(11-20)-oriented Cd3S2Se surface [P3m1, #156], film thickness 4.3 Å by revPBE => VBM depth below vacuum 5.83 eV
Pb2SSe [P4mm], (110) surface, 15.3 Å film by DFT-LDA => VBM depth below vacuum 4.50 eV
SnGeSb4Te8 [Cm, #8], freestanding sheet, 1-layer by HSE06+D3(BJ) (remark: doubtful) => VBM depth below vacuum 5.14 eV
(010)-oriented thallium metavanadate surface [Pbcm, #57], film thickness 21.9 Å by r2SCANh => VBM depth below vacuum 7.71 eV
orthorhombic GeS [Pnma], sheet, 2 layers by HSE06@PBE => VBM depth below vacuum 5.43 eV; vs experimental value: GeS (orthorhombic layered, Pnma): ionisation energy = 5.74 eV (XPS)
(110)-oriented ordered InP0.5As0.5 surface [I-42d, #122], film thickness 12.9 Å by r²SCAN => VBM depth below vacuum 5.25 eV
(001)-oriented wolframite-type scandium tantalate surface, film thickness 5.1 Å by GGA-PBEsol => VBM depth below vacuum 6.86 eV
(010)-oriented ordered Al0.5Ga0.5As surface [Cm, #8], film thickness 11.9 Å by HSE06@PBE => VBM depth below vacuum 5.58 eV
trigonal Te [P3121], (0001) surface, 5.9 Å film by DFT-LDA => VBM depth below vacuum 5.55 eV; vs experimental value: Te (P3121): ionisation energy = 4.9 eV (photoemission threshold)
SnO [Pnma], sheet, 4 layers by r2SCAN+rVV10 => VBM depth below vacuum 5.29 eV; vs experimental value: SnO (P4/nmm): ionisation energy = 4.65 eV (film, p-type, measured in air, photoelectron spectroscopy in air)
(010)-oriented tantala surface [Cmmm, #65], film thickness 13.0 Å by DFT-LDA => VBM depth below vacuum 5.94 eV
Si2CGe [P3m1], (11-20) surface, 8.6 Å film by r²SCAN => VBM depth below vacuum 4.80 eV
(110)-oriented YScN2 surface [P4/mmm, #123], film thickness 9.5 Å by WC => VBM depth below vacuum 2.95 eV
(0001)-oriented GaAlO3 surface [R-3, #148], film thickness 8.9 Å by GGA-PBE => VBM depth below vacuum 6.54 eV
(11-20)-oriented rhombohedral perovskite BiAlO3 surface, film thickness 10.8 Å by PBE+D3(BJ) => VBM depth below vacuum 5.73 eV
ordered Mo0.5W0.5Te2 [C2/m, #12], freestanding sheet, 1-layer by r2SCAN+rVV10 => VBM depth below vacuum 4.98 eV
(11-20)-oriented GeSi2C2Sn surface [P3m1, #156], film thickness 5.2 Å by GGA-PBE => VBM depth below vacuum 4.36 eV
(100)-oriented InGa2Sb3 surface [Imm2, #44], film thickness 4.4 Å by GGA-PBE => VBM depth below vacuum 4.60 eV
InGaS2 [R3m], sheet, 1 layer by r2SCAN+D3(BJ) (remark: doubtful) => VBM depth below vacuum 6.47 eV
(11-20)-oriented zinc silicon nitride surface [R3m, #160], film thickness 9.2 Å by GGA-PBE => VBM depth below vacuum 5.37 eV
(110)-oriented rock salt lead(II) selenide surface, film thickness 4.4 Å by GGA-PBE => VBM depth below vacuum 4.72 eV
(010)-oriented ordered Sn0.5Ge0.5O2 surface [Cmmm, #65], film thickness 13.3 Å by vdW-DF2 => VBM depth below vacuum 7.65 eV
(11-20)-oriented Al2CS surface [R3m, #160], film thickness 10.4 Å by HSE06@PBE => VBM depth below vacuum 5.31 eV
wurtzite AlN [P63mc], (10-10) surface, 16.2 Å film by GGA-PBEsol => VBM depth below vacuum 5.72 eV; vs experimental value: AlN (P63mc): ionisation energy = 9.5 eV (air-exposed epitaxial film, unchanged after sputter and anneal, synchrotron ARUPS)